* rhombohedral Ge₃Bi₂Se₆ in R3m, at 2 GPa: r2SCAN+rVV10 density of states N(E) averaged over approximately EF ± 0.4 eV 0.183 states/eV per atom
* tetragonal Pb₃PdBa in I4mm: DFT-PBEsol K0 54 GPa
* BaSnSb2O8 in C2/m: MACE-MPA-0 (machine-learned potential) (remark: without LO-TO splitting) highest Γ-point phonon frequency 768 cm^-1
* tetragonal LuNaO₂ in I4₁/amd, on the lattice of NaTbO2: HSE06+BSE n_BSE(589 nm) 2.011
* tetragonal CoLuGe₃ in I4mm: SevenNet-l3i5 (machine-learned potential) c44 8.49 GPa, Poisson's ratio νH in the Hill approximation 0.435, longitudinal sound velocity vl (polycrystalline) 3.747 km s⁻¹, S-wave velocity of the polycrystalline material 1.266 km s⁻¹, elastic Debye temperature θD 164.4 K
* monoclinic Ni₂CoWMoSi₄ in C2, C2 order with 100% unlike pairs: DFT-r2SCAN theoretical E_gap 0.00 eV
* hexagonal PbTaSe₂ in P6₃/mmc: DFT-HSE06 theoretical E_gap 0.00 eV; vs measured: PbTaSe2 (P-6m2): band gap = 0 eV (a metal, no gap)
* tetragonal HgCd₂SnS₄ in I4̄2m: MN15 theoretical E_gap 3.12 eV
* rhombohedral SbTlF₆ in R3̄: AM05 modulus of rigidity (Hill average) 3.94 GPa, E_Hill 10.20 GPa, c11 14.45 GPa, c12 3.58 GPa, c13 6.38 GPa
* Ga2Sb2Se3Te3 in Imm2: DFT-PBEsol volume 25.5 Å3/atom
* monoclinic UCsO₃Br in P2₁/m, +1% uniaxial strain along [010]: PET-MAD-S 1.6 (machine-learned potential) volume 24.3 Å3/atom
* orthorhombic NiY₂Ge₆ in Amm2: DFT-PBEsol formation energy from the elements -0.61 eV atom⁻¹
* cubic RhCaRbF₆ in F4̄3m: DFT-r2SCAN formation energy from the elements -2.76 eV atom⁻¹
* orthorhombic VMo₃Se₈ in Pmm2: r2SCAN+rVV10 formation energy from the elements -0.76 eV atom⁻¹
* tetragonal CoTa in P4/mmm: PBEsol+DMFT largest screened d-shell local moment in the paramagnetic phase 0.232 Bohr magnetons, largest instantaneous d-shell magnetic moment 1.473 Bohr magnetons, effective mass enhancement 1.299
* trigonal BiIn₅Ag₂Ni₂ in P3m1, -3% biaxial strain in the (0001) plane: SevenNet-0 (machine-learned potential) volume 21.5 Å3/atom
* CrPt4AuP in P4/mmm: PET-OMat-S (machine-learned potential) K0 173 GPa
* cubic Ti₂FeS₄ in Fd3̄m: DFT-PBEsol (remark: not the ground state) formation energy from the elements -1.14 eV atom⁻¹
* KVSe2O8 in C2/m: DFT-PBEsol net magnetic moment μ 0.17 Bohr magnetons per atom
* CuAl2-type In₂Ag, +0.5% uniaxial strain along [110]: DFT-HSE06 volume 22.7 Å3/atom; vs measured: unstrained In2Ag (I4/mcm): volume = 22.17 Å³/atom (diffraction)
* orthorhombic In₂MoSbO₈ in Cmmm: PET-OMat-S (machine-learned potential) (remark: without LO-TO splitting) highest Γ-point phonon frequency 715 cm^-1
* trigonal ordered Ga₀.₇₅Al₀.₂₅Se₀.₅S₀.₅ in P3m1, +2.4% uniaxial strain along [1-100]: r2SCAN+D3(BJ) harmonic mean of the directional hole effective masses 0.443 m0, strain energy 3.999 meV per atom, applied uniaxial stress (σ > 0 for tension) 2.398 GPa
* GeSe in P63/mmc: DFT-r2SCAN density of states N(E) averaged over approximately EF ± 0.2 eV 0.129 states/eV per atom
* BaVMnP2 in I-4m2, -2.25% biaxial strain in the (001) plane: MGGAC (remark: doubtful) density of states N(E) averaged over approximately EF ± 0.2 eV 0.331 states/eV per atom, spin polarization ratio near the Fermi energy -36.56 %, highest spin moment of any atom 3.322 Bohr magnetons